* AgAsO2 [#5]: DFT-HSE06 calculated bandgap energy 3.64 eV
* B18H16S2 [#14]: DFT-HSE06 calculated bandgap energy 5.22 eV
* Ta2Ba2O7 [#63]: DFT-r2SCAN calculated bandgap energy 3.46 eV
* Ag2CdSnTe4 [I-42m]: DFT-HSE06 calculated bandgap energy 0.58 eV
* barium metasilicate [#2]: DFT-HSE06 calculated bandgap energy 5.94 eV
* Ba(N3)Cl [P21/m]: DFT-r2SCAN calculated bandgap energy 4.53 eV
* Ba2SiTe4 [P21/m]: DFT-HSE06 calculated bandgap energy 1.84 eV
* AlSrSiH [#156]: DFT-HSE06 calculated bandgap energy 1.14 eV [measured: band gap = 0.63 eV (powder, optical absorption)]
* Ni5Ge2 [#185]: DFT-r2SCAN calculated bandgap energy 0.00 eV
* Al2MgSiN4 [#121]: DFT-r2SCAN calculated bandgap energy 3.81 eV
* zinc-blende cadmium sulphide: r2SCAN+rVV10 calculated bandgap energy 1.51 eV [measured: band gap = 2.42 eV (sphalerite, 298 K)]
* Sc2Sr3Li2O5S2 [#139]: DFT-r2SCAN calculated bandgap energy 4.18 eV
* Cr2CeSi2C [#123], NSP calculation: DFT-r2SCAN calculated bandgap energy 0.00 eV
* NiNb3Si3 [#12]: DFT-r2SCAN calculated bandgap energy 0.00 eV
* potassium manganate(VI) [#62]: r2SCAN+U calculated bandgap energy 0.27 eV
* Th4P3S [#166]: DFT-r2SCAN calculated bandgap energy 0.00 eV
* CuPt-ordered GaAlAs2 [R3m]: DFT-HSE06 calculated bandgap energy 1.77 eV
* LiBH3 [#12]: r2SCAN+rVV10 calculated bandgap energy 5.45 eV
* akdalaite (Al5O8H): DFT-HSE06 calculated bandgap energy 6.95 eV
* beta-silylpotassium: DFT-HSE06 calculated bandgap energy 3.24 eV
* strontium trisulfide [#41]: DFT-HSE06 calculated bandgap energy 2.07 eV
* GaMg2AgS4 [#121]: G0W0 with spin-orbit coupling calculated bandgap energy 3.70 eV
* c-boron arsenide: DFT-HSE06 calculated bandgap energy 1.83 eV [measured: band gap = 1.82 eV (zincblende)]
* HfCaGeO5 [#15]: DFT-HSE06 calculated bandgap energy 5.62 eV